Calculated properties

Q: What does r2SCAN give for bcc elemental iron?
A: The bulk elastic modulus is 180 GPa.
In experiments on Fe (Im-3m), the bulk modulus is 168 GPa (bcc).

Task: estimate the PET-OMAD-S+D3(BJ) (machine-learned potential) result for monoclinic ordered YSc0.5Al0.5N2 [Cm].
Answer: bulk elastic modulus 180 GPa

Task: estimate the PBEsol result for antiperovskite AlCLa3.
Answer: bulk elastic modulus 60 GPa

Task: estimate the SevenNet-l3i5 (machine-learned potential) result for Mg2CdZnO4 [P4mm].
Answer: bulk elastic modulus 129 GPa

Task: estimate the r2SCAN result for rhombohedral ordered NaTa0.5Nb0.5O3 [R3].
Answer: bulk elastic modulus 131 GPa

Task: estimate the PET-OMat-S (machine-learned potential) result for orthorhombic Co4Ir2NbW [Amm2].
Answer: bulk elastic modulus 262 GPa

Task: estimate the r2SCAN result for Ag [Fm-3m].
Answer: bulk elastic modulus 104 GPa
As measured, it has a bulk modulus of 104 GPa (300 K).

Q: What does PET-OMAD-S (machine-learned potential) give for Ta2Nb2V3N7 [C2/m]?
A: The bulk elastic modulus is 266 GPa.

Q: What does PET-OMAD-S (machine-learned potential) give for monoclinic ordered Zr0.25Hf0.75Si [Pm]?
A: The bulk elastic modulus is 142 GPa.

Task: estimate the PBEsol result for tetragonal Al2SrTe4 [I422] (with the lattice vectors of BaAl2Te4).
Answer: bulk elastic modulus 20 GPa

Q: What does WC give for wurtzite InSb [P63mc]?
A: The bulk elastic modulus is 43 GPa.
Experiment gives InSb (zincblende, F-43m) a bulk modulus of 47 GPa.

Task: estimate the PET-OMat-S (machine-learned potential) result for tetragonal ordered GeS0.5Se0.5 [P4/mmm].
Answer: bulk elastic modulus 69 GPa

Q: What does PBE give for monoclinic ordered Sc0.5In0.5N [C2]?
A: The bulk elastic modulus is 177 GPa.

Q: What does PET-OMat-S (machine-learned potential) give for rhombohedral AlN2Y [R3m]?
A: The bulk elastic modulus is 127 GPa.

Q: What does PBE give for ScPO4 [I-4]?
A: The bulk elastic modulus is 47 GPa.

Q: What does SevenNet-l3i5 (machine-learned potential) give for orthorhombic Al2O5Sn [Pnma]?
A: The bulk elastic modulus is 126 GPa.

Q: What does PBE give for hexagonal Br2ClTl3 [P-6m2]?
A: The bulk elastic modulus is 17 GPa.

Task: estimate the PET-OMat-S (machine-learned potential) result for cubic strontium zirconium trioxide.
Answer: bulk elastic modulus 152 GPa
Experiment gives SrZrO3 (Pnma) a bulk modulus of 157 GPa (powder, quoted from McKnight et al. and Knight and Bull).

Q: What does GFN1-xTB (tight binding) give for trigonal Ga5InP6 [P3m1]?
A: The bulk elastic modulus is 71 GPa.

Q: What does PBE give for thortveitite-type cadmium diarsenate [C2/m]?
A: The bulk elastic modulus is 90 GPa.

Task: estimate the PBE result for simple cubic elemental antimony.
Answer: bulk elastic modulus 56 GPa
Experimentally, Sb (R-3m) has a bulk modulus of 39.7 GPa (298 K, high-pressure X-ray diffraction).

Q: What does PBE give for A-type Y2O3 [P-3m1]?
A: The bulk elastic modulus is 140 GPa.
Measurements on Y2O3 (Ia-3) find a bulk modulus of 146 GPa (powder, equation of state).

Q: What does r2SCAN give for tetragonal ordered Si0.75Sn0.25 [P-4m2]?
A: The bulk elastic modulus is 79 GPa.

Task: estimate the SevenNet-0 (machine-learned potential) result for Au3Cu5Sn8 [P-3m1].
Answer: bulk elastic modulus 76 GPa

Q: What does PET-OMat-S (machine-learned potential) give for tetragonal ordered Cu3CrO4Br0.5Cl0.5 [P4mm]?
A: The bulk elastic modulus is 122 GPa.

Task: estimate the PBE result for hexagonal aluminium diboride (AlB2) [P6/mmm].
Answer: bulk elastic modulus 186 GPa
In the lab, it shows a bulk modulus of 170 GPa.

Q: What does PBE give for InGaAl2Sb4 [P-4m2]?
A: The bulk elastic modulus is 45 GPa.

Task: estimate the PET-OMat-S (machine-learned potential) result for Y2Pd8GaAl [Cmmm].
Answer: bulk elastic modulus 127 GPa

Q: What does PET-OMat-S (machine-learned potential) give for cubic NiSiV [F-43m]?
A: The bulk elastic modulus is 158 GPa.

Q: What does MACE-MPA-0 (machine-learned potential) give for orthorhombic La3N3O4Sn2 [Immm]?
A: The bulk elastic modulus is 150 GPa.

Task: estimate the MACE-MPA-0 (machine-learned potential) result for AuCu3-type Tl3Y [Pm-3m].
Answer: bulk elastic modulus 48 GPa

Task: estimate the PBE result for simple cubic elemental tin.
Answer: bulk elastic modulus 46 GPa
Experimentally, Sn (I41/amd) has a bulk modulus of 52.9 GPa.